We ran TASK on Ga4AlP5 (I-4m2) (at 1.5 GPa) and found that its median optical excitation energy is 5.729 eV. We ran DFT-r2SCAN on Y₈S₃ (#166) and found that its ΔE_f is -1.21 eV atom⁻¹. When MgAuSn₂ (#63) is calculated with PET-OMat-S (machine-learned potential), the lowest q = 0 optical phonon frequency ν_opt (minus sign if imaginary) is 22.53 cm^-1. We ran r2SCAN+rVV10 on WPd2Se6 (C2/m) and found that its atomic volume is 20.9 A^3/atom. When NbW₄ (#87) is calculated with DFT-r2SCAN, the atomic volume is 16.3 A^3/atom. We ran rev-vdW-DF2 on HfNAt (#59) and found that its atomic volume is 24.8 A^3/atom. We ran SevenNet-l3i5 (machine-learned potential) on MnPt₂PdCo₂ (#99) and found that its atomic volume is 13.2 A^3/atom. We ran DFT-PBEsol on Li₃Sc₃Pd₂PtSi₃ (#44) and found that its ΔE_f is -0.85 eV atom⁻¹. When C₇Cl₅N (#7) is calculated with HSEsol (remark: doubtful), the average electron effective mass is 3.12 m0. When NbMoW₅ (#8) (biaxially strained by -1.5% in the (001) plane) is calculated with MACE-MPA-0 (machine-learned potential), the E_strain is 11.42 meV per atom and the mean in-plane stress σ_∥ (positive = tensile) is -7.607 GPa. We ran DFT-PBEsol on Co₂PdFe₄ (#107) and found that its atomic volume is 11.6 A^3/atom. When Ge₂Sn₇C (#44) is calculated with DFT (LDA) (remark: doubtful: it includes the strain energy of another functional's geometry), the ΔE_f is 0.41 eV atom⁻¹. When In2Pb5 (R-3m) is calculated with PET-OMAD-S (machine-learned potential) (remark: without LO-TO splitting), the top zone-centre optical mode is 86 cm^-1. We ran DFT (LDA) on SrLiP (P63/mmc) (on the lattice of SrLiAs) and found that its theoretical band gap is 1.19 eV. When C₅H₄N₂O₃S₂ (#2) (biaxially strained by -3.6% in the (001) plane) is calculated with r2SCAN+D3(BJ), the atomic volume is 10.6 A^3/atom. Measurements on unstrained C5H4N2O3S2 (P-1) find a volume of 11.38 Å³/atom (293 K, diffraction). We ran vdW-DF-cx on Mn₄Fe₂GaGe (#47) (remark: doubtful: the average over energy may be far from the value at the Fermi level itself, and can even change the other way) and found that its mean density of states in a window of roughly ±0.2 eV centred on E_F is 0.750 states/eV per atom. We ran DFT-HSE06 on Mg₄SSe₂Te (#5) and found that its energy relative to the ordered P4̄m2 structure is -1.113 meV per atom. We ran HSE06+D3(BJ) on C10H10F6IN2P (C2/m) (-1.5% biaxial strain in the (100) plane, other dimensions held) (remark: doubtful) and found that its average electron effective mass is 2.17 m0. When fergusonite LuNbO₄ (#15) (uniaxial ε_[010] = +2%, ε_⊥ = 0) is calculated with r2SCAN+SOC, the average electron effective mass is 1.85 m0. When InVO₄ (#88) (shear strain of +4.5% between the [100] and [001] directions) is calculated with rMS-RPBEl, the theoretical band gap is 1.97 eV. We ran LAK on CrCo2PdN (P4/mmm) and found that its theoretical band gap is 0.00 eV. When MoPt₂ (#71) (biaxially strained by +2% in the (010) plane) is calculated with optB88-vdW, the mean density of states in a window of roughly ±0.2 eV centred on E_F is 0.629 states/eV per atom and the average band velocity magnitude at E_F is 5.035 10⁵ m/s. When La4RhAg3 (Pmm2) is calculated with DFT-PBEsol, the atomic volume is 26.3 A^3/atom. We ran DFT-PBEsol on rock salt USb and found that its theoretical density is 10.57 g/cm³, its mean nearest-neighbour distance is 3.046 Å, its lattice parameter a is 6.091 Å and its Sb-site bond length averaged over the 6 nearest neighbours is 3.046 Å. When it is measured, the density is 9.98 g/cm³ (NaCl type) and a = 6.191 Å (NaCl type).